{"formula": "FeRuRhSn", "sg": "F-43m, #216", "xc": "r²SCAN", "atomic volume [Å^3/atom]": 14.9}
{"formula": "Cs4Au2HI", "sg": "Cmcm, #63", "xc": "r2SCAN+rVV10", "atomic volume [Å^3/atom]": 39.1}
{"formula": "NaCeCuCl6", "sg": "C2/c, #15", "xc": "r2SCAN+rVV10", "atomic volume [Å^3/atom]": 25.3}
{"formula": "LiAlSeS", "sg": "Cc", "xc": "r²SCAN", "atomic volume [Å^3/atom]": 21.4}
{"formula": "Ni5In3Ge2", "sg": "Cmcm, #63", "xc": "r²SCAN", "atomic volume [Å^3/atom]": 14.7}
{"formula": "Li2ZnMnCl6", "sg": "R3", "xc": "r2SCAN+U", "atomic volume [Å^3/atom]": 19.8}
{"formula": "Sr2PtGa4Ge3", "sg": "P-4m2, #115", "xc": "r²SCAN", "atomic volume [Å^3/atom]": 21.1}
{"formula": "Cs4CuP2", "sg": "R-3m, #166", "xc": "r2SCAN+rVV10", "atomic volume [Å^3/atom]": 40.6}
{"formula": "Na4SrCl6", "sg": "Cmcm", "xc": "r²SCAN", "atomic volume [Å^3/atom]": 23.7}
{"formula": "Nb7Pt", "sg": "R-3m", "xc": "r²SCAN", "atomic volume [Å^3/atom]": 17.5}
{"formula": "Sr2Pt4As3", "sg": "I-4m2", "xc": "r²SCAN", "atomic volume [Å^3/atom]": 20.7}
{"formula": "MgO", "sg": "P3m1, #156", "xc": "r²SCAN", "atomic volume [Å^3/atom]": 11.8, "measured": "MgO (Fm-3m): volume 9.34 Å³/atom (diffraction)"}
{"formula": "Tl2CuHgBr5", "sg": "Cmc21, #36", "xc": "r2SCAN+rVV10", "atomic volume [Å^3/atom]": 29.2}
{"formula": "Rb2TiSeS2", "sg": "P-1, #2", "xc": "r2SCAN+rVV10", "atomic volume [Å^3/atom]": 32.1}
{"formula": "V2Co3Ir3", "sg": "Pmmm, #47", "xc": "r²SCAN", "atomic volume [Å^3/atom]": 12.5}
{"formula": "ordered K1.5Li0.5SeO3", "sg": "P-3m1, #164", "xc": "r²SCAN", "atomic volume [Å^3/atom]": 16.6}